## Ruddlesden-Popper Sr2TiO4, temperature: 300
Boltzmann equation in r2SCAN results
mean κ_lat at room temperature obtained by solving the phonon Boltzmann equation with r2SCAN force constants: 6.07 W/m·K
κ_lat along the lowest-conductivity axis (T = 300 K, BTE, r²SCAN): 5.06 W/m·K
κL,max/κL,min at room temperature (r2SCAN, BTE): 1.30
r2SCAN Boltzmann-equation mean phonon linewidth relative to frequency at room temperature: 3.61 %
ratio of coherence conductivity κc to total lattice thermal conductivity κL at room temperature (BTE with the r2SCAN functional): 8.23 %
measured: Sr2TiO4 (I4/mmm): thermal conductivity 2.9 W/(m K) (film, 200 nm, along c, 295 K, time-domain thermoreflectance)

## Cu2CdSnTe2S2 [C2], temperature: 300
Boltzmann equation in r2SCAN+rVV10 results
mean κ_lat at room temperature obtained by solving the phonon Boltzmann equation with r2SCAN force constants: 3.93 W/m·K
κ_lat along the lowest-conductivity axis (T = 300 K, BTE, r²SCAN): 3.52 W/m·K
κL,max/κL,min at room temperature (r2SCAN, BTE): 1.18
r2SCAN Boltzmann-equation mean phonon linewidth relative to frequency at room temperature: 2.01 %
ratio of coherence conductivity κc to total lattice thermal conductivity κL at room temperature (BTE with the r2SCAN functional): 1.68 %